Compound & Symmetry & experiment & Functional & Atomic volume [A^3/atom] \\
\hline
tetragonal (NO2)H4F5 & I-4 & - & optB86b-vdW & 11.1 \\
tetragonal LiSn & I41/amd & LiSn (P2/m): volume = 20.53 Å³/atom (diffraction) & r2SCAN+rVV10 & 20.8 \\